DFT results

A (001) slab of NbYO4 (P2/c) (7.9 Å thick film) was studied in AM05, where its IP equals 6.92 eV. Within GGA-PBE, a two-dimensional crystal of PbS is found to have an IP of 4.50 eV. The (11-20) surface of GaAl4PAs4 (R3m) (6.0 Å film) was studied in PBEsol0, where its IP equals 6.18 eV. A (11-20) slab of GeSiCSn (P3m1) (7.4 Å thick film) was studied in LDA, where its IP equals 4.78 eV. Within HSE06@PBE, a sheet of Ga6TeSe5 (remark: doubtful) is found to have an IP of 5.99 eV. Within GGA-PBEsol, the neutral S vacancy (V_S) in a sheet of MoSSe (periodic cell with 36 atoms) (remark: doubtful) is found to have an IP of 5.86 eV. Within HSEsol, a (001) slab of diamond-cubic Ge (Fd-3m) (4.3 Å film with H-terminated surfaces) is found to have an IP of 5.94 eV. Within HSE, the (001) surface of Mg2ZnO3 (Immm) (18.2 Å film) is found to have an IP of 5.28 eV. Within optB86b-vdW, a (100) slab of HfO2 (Pca2_1) (7.8 Å thick film) is found to have an IP of 7.38 eV. A (0001) slab of β-Si3N4 (4.4 Å thick film) was studied in vdW-DF-cx, where its IP equals 5.86 eV. Within GGA-PBEsol, a (11-20) slab of In5PAsSb3 (R3m) (8.9 Å thick film) is found to have an IP of 4.75 eV. A (11-20) slab of AlGa2P3 (P3m1) (5.8 Å thick film) was studied in GGA-PBEsol, where its IP equals 5.50 eV. The (100) surface of CsPbBr3 (I4/mcm) (8.3 Å film) was studied in GGA-PBE, where its IP equals 6.13 eV. In experiments on CsPbBr3 (Pnma), the ionisation energy is 5.8 eV (film). A (100) slab of MgNaAs (P4/nmm) (10.9 Å thick film) was studied in LAK, where its IP equals 4.39 eV. Within PBE0@PBE, a two-dimensional crystal of In4TeSeS2 (Cm) (1 monolayer) (remark: doubtful) is found to have an IP of 6.67 eV. Within GGA-PBEsol, a (11-20) slab of Be2CaCS (P3m1) (5.1 Å thick film) is found to have an IP of 3.39 eV.